Computed values

Task: estimate the r²SCAN+rVV10 result for PaCa₂Na₃Se₆ (#12).
Answer: hole mass (at 8° from [101]) 1.7 m_e, hole mass (along b) 2.4 m_e and hole mass (at 8° from [10−1]) 2.7 m_e

Task: estimate the r²SCAN result for MgGaAlO4 (Imma).
Answer: hole mass (along a) 0.76 m_e, hole mass (along c) 3.8 m_e and hole mass (along b) 13 m_e

Task: estimate the r²SCAN+U result for NiGeO₃ (#148).
Answer: hole mass (in the ab plane) 5.6 m_e and hole mass (along c) 21 m_e

Q: What does r²SCAN give for Ba4Ir3NbO12 (R-3m)?
A: The hole mass (in the ab plane) is 2.2 m_e and the hole mass (along c) is 2.6 m_e.

Task: estimate the r²SCAN result for PbScPuO6 (P-31c).
Answer: hole mass (in the ab plane) 19 m_e and hole mass (along c) 1.1 m_e

Task: estimate the r²SCAN result for AlCd₂NaF₈ (#65).
Answer: hole mass (along c) 1.9 m_e and hole mass (along b) 26 m_e

Task: estimate the r²SCAN+rVV10 result for BiSbF₈ (#11).
Answer: hole mass (along b) 2.4 m_e and hole mass (along c) 8.3 m_e

Task: estimate the r²SCAN+rVV10 result for C₁₄H₂₁N₃OS (#2).
Answer: hole mass (at 19° from the normal to the bc plane) 5.3 m_e and hole mass (at 16° from b) 7.9 m_e

Q: What does r²SCAN give for NaSr2DyF8 (I-4m2)?
A: The hole mass (in the ab plane) is 2.8 m_e and the hole mass (along c) is 14 m_e.

Q: What does r²SCAN give for KAgF3 (Pnma)?
A: The hole mass (along a) is 0.92 m_e and the hole mass (along c) is 0.93 m_e.

Task: estimate the r²SCAN+rVV10 result for PuCs₄Cl₇ (#12).
Answer: hole mass (along b) 24 m_e

Q: What does r²SCAN+U give for BaSr3Mo4O12 (P4/nmm)?
A: The hole mass (in the ab plane) is 1.0 m_e.

Q: What does r²SCAN give for Ag2SnSiS4 (Pmn21)?
A: The hole mass (along a) is 0.29 m_e, the hole mass (along b) is 0.92 m_e and the hole mass (along c) is 8.3 m_e.

Q: What does r²SCAN+rVV10 give for CsI2 (I4/mmm)?
A: The hole mass (in the ab plane) is 5.8 m_e and the hole mass (along c) is 0.29 m_e.

Q: What does r²SCAN+rVV10 give for C₂₀H₂₈N₄NiO₁₄ (#2)?
A: The hole mass (along [110]) is 1.3 m_e.

Task: estimate the r²SCAN result for NpMnLi₂S₄ (#10).
Answer: hole mass (along b) 0.52 m_e and hole mass (along c) 6.0 m_e

Task: estimate the r²SCAN+U+rVV10 result for MnCsI₂Br (#108).
Answer: hole mass (in the ab plane) 0.78 m_e and hole mass (along c) 19 m_e

Task: estimate the r²SCAN+rVV10 result for HgSr₂O₂I₂ (#12).
Answer: hole mass (at 12° from [101]) 1.7 m_e and hole mass (across that direction) 0.85 m_e

Task: estimate the r²SCAN result for IrNaF₅ (#15).
Answer: hole mass (along c) 1.9 m_e

Task: estimate the r²SCAN+U result for La2ZnMnO6 (R-3).
Answer: hole mass (in the ab plane) 1.6 m_e and hole mass (along c) 1.2 m_e

Task: estimate the r²SCAN+U+rVV10 result for C₁₂H₁₄MnN₄O₁₄ (#2).
Answer: hole mass (at 20° from [110]) 13 m_e and hole mass (at 19° from [1−10]) 48 m_e

Task: estimate the r²SCAN result for Sn₃Na₄F₁₀ (#15).
Answer: hole mass (along c) 1.2 m_e, hole mass (normal to the bc plane) 38 m_e and hole mass (along b) 42 m_e

Q: What does r²SCAN+U give for SrMn(BO3)2 (R-3)?
A: The hole mass (in the ab plane) is 3.7 m_e.

Q: What does r²SCAN+rVV10 give for C₁₁H₁₂F₃NO₂ (#4)?
A: The hole mass (along b) is 1.2 m_e and the hole mass (along a) is 11 m_e.

Task: estimate the r²SCAN result for AuNd₄LiO₈ (#65).
Answer: hole mass (along c) 1.8 m_e and hole mass (along a) 2.1 m_e

Task: estimate the r²SCAN+U result for NiAgF₆ (#14).
Answer: hole mass (normal to the ab plane) 0.69 m_e, hole mass (along b) 2.4 m_e and hole mass (along a) 2.5 m_e

Task: estimate the r²SCAN+rVV10 result for CsRbPdS2 (Imm2).
Answer: hole mass (along a) 1.0 m_e, hole mass (along b) 1.1 m_e and hole mass (along c) 2.9 m_e

Task: estimate the r²SCAN result for SrPb2Br6·5H2O (C2/c).
Answer: hole mass (at 4° from [10−1]) 3.3 m_e, hole mass (at 20° from the normal to the ab plane) 11 m_e and hole mass (along b) 11 m_e

Measurements on GeS (orthorhombic layered, Pnma) find a hole mass of 2.44 m_e (along c, 77 K, ARPES) and a hole mass of 1.59 m_e (along b, 77 K, ARPES).
Q: What does r²SCAN give for germanium monosulfide (#70)?
A: The hole mass (along c) is 0.15 m_e, the hole mass (along a) is 0.91 m_e and the hole mass (along b) is 0.98 m_e.

Q: What does r²SCAN+rVV10 give for CsLi2AcSb2 (P-3m1)?
A: The hole mass (in the ab plane) is 0.34 m_e and the hole mass (along c) is 3.3 m_e.

Task: estimate the r²SCAN result for AuCu₃F₈ (#2).
Answer: hole mass (at 3° from [10−1]) 8.3 m_e and hole mass (at 3° from b) 10 m_e

Task: estimate the r²SCAN result for Cu₃K₃P₂ (#166).
Answer: hole mass (in the ab plane) 1.0 m_e and hole mass (along c) 3.9 m_e